Compound & Symmetry & System & expt. & Functional & Remark & Result \\
\hline
monoclinic PtBr$_3$I & C2/m, #12 & - & - & r2SCAN+D3(BJ) & - & ΔE$_f$ -0.52 eV per atom \\
tetragonal AcAgOSe & P4/nmm, #129 & biaxially strained by +1% in the (110) plane & - & LDA & - & E(ε) − E(0) 1.471 meV per atom; average in-plane normal stress (+ tensile, − compressive) 1.269 GPa \\
tetragonal ordered MgSe$_{0.5}$Te$_{0.5}$ & I-42d, #122 & at a pressure of 4.5 GPa & - & DD-RSH-CAM & - & calculated direct gap E$_g$,dir 4.067 eV \\
tetragonal Ag$_2$CdGeS$_4$ & I-42m, #121 & uniaxial strain ε = +2% along [100] & - & PBEsol & without LO-TO splitting & highest phonon wavenumber at q = 0 (without LO–TO splitting) 361 1/cm \\
trigonal B$_3$PAsSb & P3m1, #156 & biaxially strained by -2.25% in the (0001) plane & - & HSE06 & - & volume per atom 13.7 Å³/atom \\
orthorhombic SnS$_2$ & Pbca, #61 & constrained to the ZrS$_2$ lattice & - & PET-MAD-S 1.6 (machine-learned potential) & - & wavenumber of the lowest-lying optical phonon at the Brillouin zone centre (negative if imaginary) 51.35 1/cm \\
orthorhombic Sc$_2$InGaN$_4$ & Cmmm, #65 & - & - & r²SCAN & - & bulk elastic modulus 200 GPa \\
trigonal W$_3$NbC$_2$Si$_2$ & P3m1, #156 & - & - & PBEsol & - & c$_{33}$ 341.9 GPa; c$_{44}$ 192.4 GPa; Poisson's ratio (Voigt–Reuss–Hill average) 0.316; polycrystalline longitudinal sound velocity 5.857 km/s; v$_t$ (polycrystal) 3.038 km/s; θ$_D$ from the mean sound velocity 431.4 K \\
rhombohedral ordered Sn$_{0.25}$Si$_{0.75}$ & R-3m, #166 & biaxially strained by -3% in the (0001) plane & - & CHGNet 0.3.0 (machine-learned potential) & without LO-TO splitting & highest phonon wavenumber at q = 0 (without LO–TO splitting) 345 1/cm \\
Ta4Nb3 & I4/mmm & - & - & MACE-MPA-0 (machine-learned potential) & - & ΔE$_f$ 0.00 eV per atom \\
trigonal In$_2$GaTe$_2$Se & P-3m1, #164 & biaxially strained by +1.5% in the (11-20) plane & - & r²SCAN & - & volume per atom 27.3 Å³/atom \\
Mg2Pt6C & Fm-3m & - & - & LDA & - & calculated energy band gap 0.00 eV \\
tetragonal HfSiO$_4$ & I4$_1$/amd, #141 & - & static permittivity 9.71 (powder, LCR meter at 1 MHz) & r²SCAN & - & static dielectric constant ε$_0$ 11.6 \\
tetragonal Ba$_2$ZnO$_2$ClBr & I4mm, #107 & - & - & SevenNet-l3i5+D3(BJ) (machine-learned potential) & without LO-TO splitting & highest phonon wavenumber at q = 0 (without LO–TO splitting) 378 1/cm \\
cubic Mg$_2$NiCu & Fm-3m, #225 & - & - & vdW-DF-C09 & - & near-Fermi-level density of states (DOS, window half-width ≈ 0.2 eV) 0.421 states/eV per atom; average v$_F$ 7.882 10⁵ m/s \\
tetragonal BeZnTe$_2$ & P-4m2, #115 & - & - & PBEsol & - & volume per atom 24.9 Å³/atom \\
Li2MgSiSe4 & I-4 & - & - & HSE06 & - & density 3.335 g/cm^3; average nearest-neighbor distance ⟨d$_{NN}$⟩ 2.389 Å; lattice parameter along the a axis 5.902 Å; lattice parameter c 10.93 Å; Mg-site bond length averaged over the 4 nearest neighbours 2.569 Å \\
tetragonal La$_6$Zn$_4$AlGa & I4/mmm, #139 & - & - & OFR2 & - & near-Fermi-level density of states (DOS, window half-width ≈ 0.4 eV) 0.925 states/eV per atom \\
cubic LiTiRuAs & F-43m, #216 & - & - & optPBE-vdW & - & c$_{44}$ 88.94 GPa; Poisson's ratio (Voigt–Reuss–Hill average) 0.318; polycrystalline longitudinal sound velocity 5.712 km/s; v$_t$ (polycrystal) 2.952 km/s; θ$_D$ from the mean sound velocity 409.2 K \\
monoclinic Cd$_2$HgS$_2$Te & Cm, #8 & - & - & Stillinger-Weber (force field) & - & volume per atom 27.6 Å³/atom \\
Mg2GeSe4 & Fd-3m & at 4.5 GPa & - & PET-MAD-S 1.6 (machine-learned potential) & - & volume per atom 21.6 Å³/atom \\
rhombohedral ordered Hg$_{0.2}$Zn$_{0.8}$Te & R3m, #160 & at a pressure of 2 GPa & - & PBEsol & without LO-TO splitting & highest phonon wavenumber at q = 0 (without LO–TO splitting) 205 1/cm \\
tetragonal ordered Mg$_{0.5}$Zn$_{0.5}$O & P-4m2, #115 & - & - & LDA & - & c$_{33}$ 161.0 GPa; c$_{44}$ 73.91 GPa; Poisson's ratio (Voigt–Reuss–Hill average) 0.360; polycrystalline longitudinal sound velocity 6.772 km/s; v$_t$ (polycrystal) 3.169 km/s; θ$_D$ from the mean sound velocity 472.9 K \\
orthorhombic SrCa$_2$SSe$_2$ & Immm, #71 & - & - & PET-MAD-S 1.6 (machine-learned potential) & - & volume per atom 26.7 Å³/atom \\